Calculated properties

rhombohedral Ta<sub>2</sub>CS [#166], -1.2% biaxial strain in the (10-10) plane by GGA-PBE → calculated VBM–CBM gap 0.00 eV
HfGeSi2O8 [Pm] by HSE06@PBE → calculated VBM–CBM gap 3.86 eV
tetragonal Ba<sub>2</sub>ZrSnO<sub>6</sub> [#123] by r²SCAN → calculated VBM–CBM gap 2.91 eV; vs experimental value: BaZr0.5Sn0.5O3 (alloy, Pm-3m): band gap 4.2 eV (UV-vis diffuse reflectance at room temperature)
monoclinic RuNiCu<sub>2</sub> [#8] by r²SCAN → calculated VBM–CBM gap 0.00 eV
trigonal In<sub>3</sub>SbBi<sub>2</sub> [#156] by LAK → calculated VBM–CBM gap 0.00 eV
NiCu4 [C2/m], +3% biaxial strain in the (001) plane, other dimensions held by GGA-PBE → calculated VBM–CBM gap 0.00 eV; vs experimental value: unstrained Cu0.8Ni0.2 (alloy): band gap 0 eV (metallic, no gap)
tetragonal AuSbS<sub>2</sub> [#99] by PBE+D3(BJ) → calculated VBM–CBM gap 0.00 eV
tetragonal Fe<sub>2</sub>CoPt<sub>5</sub> [#123] by GGA-PBE → calculated VBM–CBM gap 0.00 eV
NiSnO2Cl2, sheet, +1.5% uniaxial strain along a shortest lattice vector by GGA-PBE → calculated VBM–CBM gap 0.00 eV
monoclinic Pt<sub>2</sub>Ni<sub>2</sub>GeSi<sub>3</sub> [#6], +2% uniaxial strain along [100] by rSCAN → calculated VBM–CBM gap 0.00 eV
gallium(III) antimonide (GaSb), at 2 GPa by WC → calculated VBM–CBM gap 0.21 eV; vs experimental value: GaSb (F-43m) at ambient pressure: band gap 0.8 eV (80 K, optical absorption edge)
θ-Al2Cu [I4/mcm], at 9 GPa by r2SCAN+D4 → calculated VBM–CBM gap 0.00 eV; vs experimental value: Al2Cu (Al2Cu type, I4/mcm) at ambient pressure: band gap 0 eV (a metal, no gap)